compound, symmetry, case, functional, remark, result, observed
Pb₂Ge₂SSe₃, I4/mmm, at 4 GPa, r2SCAN, -, lattice constant a 5.758 Å; lattice constant c 11.57 Å; density 7.171 g/cm³; mean distance to the nearest neighbour 2.856 Å; mean distance from the Pb site to its 6 nearest neighbours 2.884 Å, -
Cd₃GeS₃Te, Amm2, biaxially strained by -4.5% in the (001) plane, HSE06, -, lattice constant a 3.977 Å; lattice constant b 8.990 Å; lattice constant c 11.65 Å; density 5.050 g/cm³; mean distance to the nearest neighbour 2.563 Å; shortest distance from Te to its first shell of neighbours 2.763 Å, -
LaY₃Si₄, Pm, ordered Amm2 structure with 39% unlike-atom pairs, r2SCAN, -, lattice constant a 4.420 Å; lattice constant b 6.454 Å; lattice constant c 6.762 Å; density 4.717 g/cm³; mean distance to the nearest neighbour 2.744 Å, -
InAl₇As₇P, Cm, at 6 GPa, r2SCAN, -, lattice constant a 13.08 Å; lattice constant b 3.938 Å; lattice constant c 13.64 Å; density 4.122 g/cm³; mean distance to the nearest neighbour 2.390 Å; shortest distance from Al to its first shell of neighbours 2.332 Å, -
Ag5In2Sn, I4/mmm, -, r2SCAN, -, lattice constant a 7.190 Å; lattice constant c 6.124 Å; density 9.313 g/cm³; mean distance to the nearest neighbour 2.967 Å, -
Nb₂Si₃C₅, I-4m2, biaxially strained by -3.6% in the (001) plane, r2SCAN, -, lattice constant a 3.080 Å; lattice constant c 23.94 Å; density 4.827 g/cm³; mean distance to the nearest neighbour 1.924 Å; shortest distance from C to its first shell of neighbours 1.871 Å; longest distance from C to its first shell of neighbours 2.087 Å, -
ZrV2C2, Immm, -, r2SCAN, -, lattice constant a 3.113 Å; lattice constant b 3.996 Å; lattice constant c 9.900 Å; density 5.854 g/cm³; mean distance to the nearest neighbour 2.072 Å, -
CdZnS₂, P3m1, biaxially strained by -2% in the (0001) plane, PBEsol, -, lattice constant a 3.859 Å; lattice constant c 19.89 Å; density 4.698 g/cm³; mean distance to the nearest neighbour 2.371 Å; shortest distance from S to its first shell of neighbours 2.306 Å; longest distance from S to its first shell of neighbours 2.501 Å, -
nickel(II) selenate, Cmcm, -, r2SCAN, not the ground state, lattice constant a 5.414 Å; lattice constant b 8.133 Å; lattice constant c 6.313 Å; density 4.818 g/cm³; mean distance to the nearest neighbour 1.708 Å, "a = 5.406, b = 8.095, c = 6.351 Å (diffraction, on the paper's own axes), density 4.808 g/cm³ (NiSO4 type, 298 K, X-ray density, X-ray powder diffraction)"
ScIrCoGe, F-43m, at 15 GPa, r2SCAN, -, lattice constant a 5.989 Å; density 11.40 g/cm³; mean distance to the nearest neighbour 2.593 Å, -
CrTi₂NbN₄, C2/m, -, PBEsol, -, lattice constant a 9.894 Å; lattice constant b 2.998 Å; lattice constant c 5.133 Å; density 6.568 g/cm³; mean distance to the nearest neighbour 2.046 Å; β of the conventional cell 99.84 °, -
Mo2WRu4Co, C2/m, at 10 GPa, r2SCAN, -, lattice constant a 7.482 Å; lattice constant b 7.635 Å; lattice constant c 5.322 Å; density 12.85 g/cm³; mean distance to the nearest neighbour 2.661 Å; shortest distance from Ru to its first shell of neighbours 2.661 Å, -
C₁₂H₁₂CrO₆, R3, at 1 GPa, r2SCAN+D3(BJ), -, lattice constant a 12.09 Å; lattice constant c 6.654 Å; density 1.799 g/cm³; mean distance to the nearest neighbour 1.136 Å; shortest distance from H to its first shell of neighbours 0.987 Å; longest distance from H to its first shell of neighbours 1.092 Å, "C12H12CrO6 (R3) at ambient pressure: a = 12.698, c = 6.858 Å (293 K, diffraction)"
tetrafluorogermane, C2/c, -, HSE06+D3, doubtful: two programs disagree under rVV10, lattice constant a 9.177 Å; lattice constant b 4.477 Å; lattice constant c 8.560 Å, -
Ti2Cu3, I4/mmm, +1% biaxial strain in the (001) plane, PBEsol, -, lattice constant a 3.122 Å; lattice constant c 13.81 Å; density 7.068 g/cm³; mean distance to the nearest neighbour 2.583 Å; shortest distance from Cu to its first shell of neighbours 2.533 Å; longest distance from Cu to its first shell of neighbours 3.122 Å, "unstrained Ti2Cu3 (I4/mmm): a = 3.13, c = 13.95 Å"
TaRh₂Al₅, I4/mmm, at 6 GPa, r2SCAN, -, lattice constant a 3.972 Å; lattice constant c 14.37 Å; density 7.644 g/cm³; mean distance to the nearest neighbour 2.553 Å; mean distance from the Rh site to its 12 nearest neighbours 2.629 Å, -
TiMnFePt, F-43m, -, PBEsol, -, lattice constant a 5.987 Å; density 10.95 g/cm³; mean distance to the nearest neighbour 2.592 Å; shortest distance from Pt to its first shell of neighbours 2.592 Å; longest distance from Pt to its first shell of neighbours 2.592 Å, -
MgSc₂SnN₄, Pmm2, -, HSE06, -, lattice constant a 3.633 Å; lattice constant b 4.508 Å; lattice constant c 6.450 Å; density 4.542 g/cm³; mean distance to the nearest neighbour 2.077 Å, -
InCuO, P2₁/m, at 3 GPa, r2SCAN, -, lattice constant a 6.091 Å; lattice constant b 5.564 Å; lattice constant c 6.220 Å; density 6.681 g/cm³; mean distance to the nearest neighbour 1.991 Å; shortest distance from Cu to its first shell of neighbours 1.830 Å, -
AuF2, Cmce, -, r2SCAN+D3(BJ), -, lattice constant a 5.948 Å; lattice constant b 5.888 Å; lattice constant c 5.201 Å; density 8.566 g/cm³; mean distance to the nearest neighbour 2.088 Å, -
PbSn₄S₅, R-3m, +2.4% uniaxial deformation along [0001], PBEsol, -, lattice constant a 4.048 Å; lattice constant c 51.21 Å; density 5.774 g/cm³; mean distance to the nearest neighbour 2.885 Å; shortest distance from Sn to its first shell of neighbours 2.873 Å; longest distance from Sn to its first shell of neighbours 2.885 Å, "unstrained PbSn4S5 (montesite): density 5.66 g/cm³ (natural, massive; species status uncertain)"
HgGaCl₄, P-1, -, HSE06+D3, -, lattice constant a 6.544 Å; lattice constant b 6.724 Å; lattice constant c 9.433 Å; density 3.880 g/cm³; mean distance to the nearest neighbour 2.238 Å; shortest distance from Hg to its first shell of neighbours 2.502 Å, -
strontium digallide, P6/mmm, -, r2SCAN, -, lattice constant a 4.307 Å; lattice constant c 4.790 Å; density 4.899 g/cm³; mean distance to the nearest neighbour 2.809 Å; shortest distance from Sr to its first shell of neighbours 3.452 Å; longest distance from Sr to its first shell of neighbours 3.452 Å, "a = 4.344, c = 4.732 Å (AlB2 type)"
Pb₂Ge₅SeTe₆, R3m, -, PBEsol, -, lattice constant a 4.228 Å; lattice constant c 74.32 Å; density 7.023 g/cm³; mean distance to the nearest neighbour 2.912 Å, -
BaAl2ZrO6, R32, at 3 GPa, r2SCAN, -, lattice constant a 5.318 Å; lattice constant c 13.05 Å; density 5.900 g/cm³; mean distance to the nearest neighbour 1.985 Å; shortest distance from Al to its first shell of neighbours 1.859 Å; longest distance from Al to its first shell of neighbours 2.000 Å, -
B₂ClBr₅, Pm, at 4 GPa, HSE06+D3, -, lattice constant a 5.977 Å; lattice constant b 6.181 Å; lattice constant c 6.002 Å; density 3.939 g/cm³; mean distance to the nearest neighbour 1.841 Å; shortest distance from B to its first shell of neighbours 1.721 Å, -
Ba₃In₂O₆, I4/mmm, -, r2SCAN, -, lattice constant a 4.207 Å; lattice constant c 21.65 Å; density 6.392 g/cm³; mean distance to the nearest neighbour 2.255 Å; shortest distance from Ba to its first shell of neighbours 2.560 Å; longest distance from Ba to its first shell of neighbours 2.779 Å, "a = 4.187, c = 21.704 Å (diffraction)"
ZrHg₂Sb, I-4m2, biaxially strained by -0.8% in the (001) plane, r2SCAN, -, lattice constant a 4.273 Å; lattice constant c 9.752 Å; density 11.46 g/cm³; mean distance to the nearest neighbour 3.021 Å; shortest distance from Sb to its first shell of neighbours 3.021 Å; longest distance from Sb to its first shell of neighbours 3.241 Å, -
BaCu₂P₂, I4/mmm, -, r2SCAN, -, lattice constant a 4.000 Å; lattice constant c 12.03 Å; density 5.633 g/cm³; mean distance to the nearest neighbour 2.542 Å; shortest distance from Ba to its first shell of neighbours 3.347 Å; longest distance from Ba to its first shell of neighbours 3.611 Å, -
scandium orthoniobate, Cmmm, -0.8% uniaxial deformation along [100], PBEsol, -, lattice constant a 6.594 Å; lattice constant b 6.831 Å; lattice constant c 3.119 Å; density 4.772 g/cm³; mean distance to the nearest neighbour 1.986 Å; shortest distance from O to its first shell of neighbours 1.940 Å, -
Y2W, I4/mmm, at 2 GPa, r2SCAN, -, lattice constant a 3.339 Å; lattice constant c 13.76 Å; density 7.829 g/cm³; mean distance to the nearest neighbour 2.999 Å; shortest distance from Y to its first shell of neighbours 2.999 Å; longest distance from Y to its first shell of neighbours 2.999 Å, -
Ca₂FeO₃Br, P4/nmm, -, r2SCAN+D3(BJ), not the ground state, lattice constant a 3.825 Å; lattice constant c 14.68 Å; density 4.080 g/cm³; mean distance to the nearest neighbour 2.187 Å, "a = 3.844, c = 14.178 Å"